Simulation summary

Pb2HfSnO6 [Pmm2] by HSE06@PBE => theoretical smallest direct gap 3.750 eV
YIn₃O₆ [#146], at the lattice parameters of BiIn₃O₆ by DFT (PBE) => theoretical smallest direct gap 1.949 eV
tetragonal calcium titanate by DFT-LDA => theoretical smallest direct gap 2.208 eV; vs experiment: CaTiO3 (orthorhombic perovskite, Pnma): smallest direct gap = 3.5 eV (Gamma-Gamma, approximate)
PtPdSe₃S [#4], [010] axis strained uniaxially by -3% by DFT (PBEsol) => theoretical smallest direct gap 0.865 eV
Ti₂N₂O [#36], [100] axis strained uniaxially by -3% by vdW-DF => theoretical smallest direct gap 2.126 eV
YLaAl₂O₆ [#14] by HSE06@PBE => theoretical smallest direct gap 5.032 eV
MgZnSSe [#156], (0001) in-plane biaxial strain of +2% by HSE06@PBE => theoretical smallest direct gap 2.571 eV
InGa₃Te₄ [#156], +1.5% strain along [11̄00], no Poisson relaxation by PBE+D3 (remark: doubtful: the gap is so narrow that the bands may be crossed or inverted) => theoretical smallest direct gap 0.122 eV
cubic hafnium oxide [#225] by GW (G0W0 from PBE) => theoretical smallest direct gap 5.305 eV; vs experiment: HfO2 (phase not stated): smallest direct gap = 5.9 eV
high quartz (silica), (0001) in-plane biaxial strain of +2% by GW (G0W0 from PBE) => theoretical smallest direct gap 8.839 eV; vs experiment: unstrained SiO2 (P42/mnm): optical gap = 8.75 eV (single crystal, 290 K, optical absorption threshold)
ilmenite-type zinc metagermanate, (101̄0) in-plane biaxial strain of +0.5% by HSE06@PBE => theoretical smallest direct gap 3.989 eV
B1 rubidium bromide by GW (G0W0 from PBE) => theoretical smallest direct gap 6.870 eV; vs experiment: band gap = 7.4 eV (rocksalt)